Formula, Symmetry, System, experiment, Method, Remark, Result
MgCdS2, P3m1, -2% uniaxial strain along [1-100], -, CHGNet 0.3.0+D3(BJ) (machine-learned potential), -, V/N 23.6 Å³/atom
Cs3Li2Br5, Imm2, -, -, PBEsol, -, hole effective mass (harmonic mean over directions) 1.081 m_0; shear modulus (VRH average) 7.90 GPa; Hill-averaged Young's modulus 20.36 GPa; Poisson's ratio (Voigt–Reuss–Hill average) 0.288; longitudinal wave velocity of the polycrystalline aggregate 2.534 km s⁻¹
orthorhombic Ni5Ta, Cmmm, "-2.25% equibiaxial strain in (001), other strain components zero", -, PBEsol, without LO-TO splitting, maximum zone-center phonon frequency (no LO-TO splitting) 307 cm^-1
cubic Zn3CdSe4, P-43m, -, "Zn3CdSe4 (alloy, F-43m): band gap = 2.46 eV (film, 15 K, photoluminescence)", PBEsol, -, theoretical direct band gap 0.971 eV
rhombohedral ZrYPSe, R3m, -, -, PBEsol, -, "minimum optical phonon frequency ω_min at the Γ point (imaginary modes negative) 151.3 cm^-1; ρ_ab (phonon-limited, 300 K) 37.89 micro-ohm cm; phonon-limited resistivity along the c axis at 300 K 102.5 micro-ohm cm; electron-phonon mass enhancement parameter λ 0.274; electron mean free path at 300 K 8.715 nm"
cubic NbHf3C4, Pm-3m, -, -, LDA, -, V/N 11.7 Å³/atom
tetragonal Fe2CaSi2, I4/mmm, under uniaxial strain of -1% in the [100] direction, -, PBEsol, -, "density of states within about 0.2 eV of the Fermi energy 0.820 states/eV per atom; spin polarization near E_F -44.53 %; largest local spin magnetic moment μ_spin 0.765 μ_B; strain energy E_s 0.744 meV per atom; σ (uniaxial, tension positive) -1.569 GPa"
Sr2PtSe, P4/mmm, on the lattice of Ba2PtSe, -, LDA, -, theoretical direct band gap 0.865 eV
TiPtZnIn, F-43m, -, -, BEEF-vdW, "doubtful: the average over energy may be far from the value at the Fermi level itself, and can even change the other way", density of states within about 0.2 eV of the Fermi energy 0.611 states/eV per atom
Y4Se3STe2, C2, -, -, vdW-DF3-opt1, -, ΔH_f -1.85 eV atom⁻¹
rhombohedral Cu3PtSr2, R-3m, -, -, r2SCAN, -, V/N 19.1 Å³/atom
tetragonal Al2BAs3, I-4m2, -, -, rSCAN, -, theoretical E_g 1.12 eV
B19 PtMo, -, biaxially strained by -0.8% in the (010) plane, -, r2SCAN, -, density of states within about 0.2 eV of the Fermi energy 0.677 states/eV per atom; Fermi-surface average of v_F 3.899 10⁵ m/s; strain energy E_s 4.005 meV per atom; mean biaxial stress (tension positive) -5.139 GPa
cubic Y3MgC, Pm-3m, under uniaxial strain of +2% in the [110] direction, -, r2SCAN, -, "density of states within about 0.2 eV of the Fermi energy 1.209 states/eV per atom; strain energy E_s 2.918 meV per atom; σ (uniaxial, tension positive) 1.950 GPa"
trigonal MoSn2S2Se4, P-3m1, -, -, r2SCAN+rVV10, without LO-TO splitting, maximum zone-center phonon frequency (no LO-TO splitting) 288 cm^-1
Ir6Cd3Al2Ga, Cmmm, -, -, r2SCAN, -, theoretical E_g 0.00 eV
monoclinic BiSbV2O8, P2, -, -, r2SCAN, -, minimum optical phonon frequency ω_min at the Γ point (imaginary modes negative) 29.18 cm^-1; mean clamped-ion dielectric constant 4.358; long-wavelength refractive index n_∞ averaged over polarisation directions 2.088
Ta3NbV2C6, P4mm, -, -, HSE06, -, V/N 10.4 Å³/atom
2H graphite (carbon), -, under uniaxial strain of +1% in the [1-100] direction, "unstrained C (graphite, P63/mmc): a = 2.456, c = 6.706 Å; unstrained C (hexagonal diamond (lonsdaleite, 2H), P63/mmc): density = 3.52 g/cm³ (theoretical density from lattice constants)", r2SCAN+rVV10, -, cell parameter a 2.473 Å; cell length c 6.680 Å; density 2.269 g cm⁻³; average nearest-neighbor distance ⟨d_NN⟩ 1.421 Å; min. C–1NN distance 1.421 Å; maximum first-shell bond length around carbon 1.430 Å
tetragonal AlNi4, I4/m, -, -, HSE06, -, V/N 10.9 Å³/atom
cubic Rh3Ti, Pm-3m, -, -, PBEsol, -, density of states within about 0.2 eV of the Fermi energy 0.931 states/eV per atom; Fermi-surface average of v_F 4.037 10⁵ m/s
rhombohedral Tl2Ga2In3P7, R3m, -, -, PET-OMat-S (machine-learned potential), -, minimum optical phonon frequency ω_min at the Γ point (imaginary modes negative) 25.68 cm^-1
TeAsI, P63mc, -, -, MACE-MPA-0+D3(BJ) (machine-learned potential), -, shear modulus (VRH average) 12.93 GPa; Hill-averaged Young's modulus 33.68 GPa; elastic modulus C11 60.93 GPa; elastic modulus C12 25.15 GPa; elastic modulus C13 13.37 GPa; elastic modulus C33 39.86 GPa
CaRuNiGa2, I-4m2, -, -, r2SCAN, -, density of states within about 0.2 eV of the Fermi energy 0.278 states/eV per atom; direction-averaged ω_p 2.717 eV; in-plane Drude plasma frequency 3.245 eV; orientation-averaged ρλ product 31.90 10⁻¹⁶ Ω m²; ρλ figure of merit for basal-plane transport 22.78 10⁻¹⁶ Ω m²
Zn4SeS3F4, P1, -, -, PBEsol, -, incompressibility 16 GPa
monoclinic Bi2Te2O7, C2/m, under uniaxial strain of -2% in the [100] direction, -, r2SCAN, -, cell parameter a 7.999 Å; lattice parameter b 7.864 Å; cell length c 5.966 Å; density 7.019 g cm⁻³; average nearest-neighbor distance ⟨d_NN⟩ 2.016 Å; min. Te–1NN distance 1.898 Å
trigonal PtSnS4, P-3m1, under 2 GPa, -, AK13, -, theoretical E_g 1.34 eV
monoclinic CaSrC4N4S4, C2, -, -, AK13, -, mean clamped-ion dielectric constant 2.939; long-wavelength refractive index n_∞ averaged over polarisation directions 1.714
rhombohedral Ge4C, R3m, biaxially strained by +3% in the (0001) plane, -, PET-OMat-S (machine-learned potential), -, strain energy E_s 15.53 meV per atom; mean biaxial stress (tension positive) 4.209 GPa
tetragonal lead monoselenide, I4/mmm, -, "PbSe (Fm-3m): formation enthalpy = -24.6 kcal/mol, or -0.533 eV/atom (298 K)", LDA, -, ΔH_f -0.53 eV atom⁻¹
triclinic InZn3AgTe5, P1, -, -, r2SCAN, -, shear sound speed (polycrystalline) 1.857 km s⁻¹; Debye temperature derived from elastic moduli 197.5 K
hexagonal PtBaS, P63/mmc, -, -, PBEsol, -, incompressibility 81 GPa